DFT results

Crystal  Space group  Theory  Remark  Total magnetic moment per atom [μB per atom]  measured
BePtSe3  R3m  r2SCAN+rVV10  -  0.00  -
Ta2Ni4Ir3Se  Cmmm, no. 65  r2SCAN+rVV10  the magnetic order is undecided  0.02  -
ScNiCuGa  F-43m, no. 216  r²SCAN  -  0.00  -
orthorhombic CrN  Pmmn, no. 59  GGA-PBEsol  -  0.00  -
NiSb2Te5  P3, no. 143  r2SCAN+rVV10  -  0.00  -
YCoIn2  Imma  r²SCAN  the magnetic order is undecided  0.00  -
NdTi5Sb  R3m, no. 160  r²SCAN  4f moments left out  0.00  -
MgIn  I4_1/a, no. 88  r²SCAN  -  0.00  -
Na3LaOs2Si2O12  P21  HSE  -  0.00  -
SnS3  P1  r2SCAN+rVV10  -  0.00  -
MnGe  P63/mmc  r²SCAN  -  1.53  MnGe (cubic B20 (FeSi type), P213): saturation moment per atom 1 μB (ceramic, high-field magnetisation)
Mn3Ni3N2  C2, no. 5  r²SCAN  -  0.00  -
Nb2Ni3P4  Pnma  r²SCAN  -  0.00  -
PtSi2As4  C2/m, no. 12  r2SCAN+rVV10  -  0.00  -
SrScO  P2/m, no. 10  r²SCAN  -  0.00  -
RbU2O6  P4mm, no. 99  r2SCAN+U  -  0.00  -